DFT results

In2B3N5 (I-4m2) by r²SCAN → density 6.064 g/cm³, mean distance to the nearest neighbour 1.776 Å, lattice constant a 2.853 Å, lattice constant c 22.34 Å, mean distance from the In site to its 4 nearest neighbours 2.090 Å
TiAg$_{2}$BeTe$_{4}$ (Ama2) by r²SCAN → density 5.611 g/cm³, mean distance to the nearest neighbour 2.561 Å, lattice constant a 8.485 Å, lattice constant b 8.814 Å, lattice constant c 12.39 Å, mean distance from the Ti site to its 4 nearest neighbours 2.635 Å
InLi$_{2}$Ce (Fm$\bar{3}$m) by GGA-PBEsol → density 5.405 g/cm³, mean distance to the nearest neighbour 2.993 Å, lattice constant a 6.913 Å, mean distance from the Li site to its 8 nearest neighbours 2.993 Å
NaCNS (Pbcm) by GGA-PBEsol → density 1.925 g/cm³, mean distance to the nearest neighbour 1.627 Å, lattice constant a 7.409 Å, lattice constant b 5.648 Å, lattice constant c 6.684 Å, mean distance from the Na site to its 4 nearest neighbours 2.585 Å [experiment: NaCNS (rhombic, Pnma): density 1.73 g/cm³ (293 K)]
CrSBr (Pmmn) by rev-vdW-DF2 → density 4.115 g/cm³, mean distance to the nearest neighbour 2.422 Å, lattice constant a 3.521 Å, lattice constant b 4.707 Å, lattice constant c 7.985 Å, mean distance from the Br site to its 2 nearest neighbours 2.507 Å [experiment: density 4.148 g/cm³ (single crystal, 100 K, single-crystal XRD), a = 3.507, b = 4.748, c = 7.934 Å (orthorhombic FeOCl-type, 160 K, Pmnm setting, neutron powder diffraction, on the paper's own axes)]
Fe5GaZn2 (P4/mmm) by GGA-PBEsol → density 8.447 g/cm³, mean distance to the nearest neighbour 2.548 Å, lattice constant a 5.103 Å, lattice constant c 7.243 Å, mean distance from the Zn site to its 8 nearest neighbours 2.553 Å
NaScAsH (P63mc) by GGA-PBEsol → density 3.131 g/cm³, mean distance to the nearest neighbour 2.362 Å, lattice constant a 4.491 Å, lattice constant c 8.739 Å, mean distance from the Sc site to its first shell of neighbours 2.109 Å
C$_{12}$F$_{8}$N$_{4}$S$_{2}$ (C2/m) by r2SCAN+D3(BJ) → density 2.099 g/cm³, mean distance to the nearest neighbour 1.358 Å, lattice constant a 10.16 Å, lattice constant b 6.198 Å, lattice constant c 10.47 Å, β of the conventional cell 92.25 °